Compound; Space group; Case; Functional; Remark; Result; observed
TaPbSe2; P63/mmc; -; SevenNet-l3i5 (machine-learned potential); -; formation energy from the elements -0.7 eV per atom; -
CO2; P42/mnm; -; rVV10; doubtful; direction-averaged hole mass mh (harmonic mean) 3.150 mₑ; -
D024 TiPt3; -; under +1.12% shear between [0001] and [11-20]; PET-OMat-S (machine-learned potential); -; "strain-induced change in total energy 0.505 meV per atom; shear stress 0.952 GPa"; -
cubic Y2O3; -; -; SevenNet-0 (machine-learned potential); -; mean atomic volume 15 Å3/atom; volume 14.87 Å³/atom (diffraction)
WSn2S4Se2; P3m1; -; rev-vdW-DF2; -; calculated energy gap 0.0 eV; -
FePdSb; P4/nmm; -; GGA-PBEsol; -; magnetic moment per atom 0.8 μB per atom; -
Pb2STe; R3m; ε_biax = +1% in the (0001) plane; SevenNet-l3i5 (machine-learned potential); -; "strain-induced change in total energy 1.117 meV per atom; average of the two in-plane principal stresses (tension taken as positive) 0.574 GPa"; -
SrHgAs; P-6m2; -; RPA@r2SCAN; -; formation energy from the elements -0.6 eV per atom; -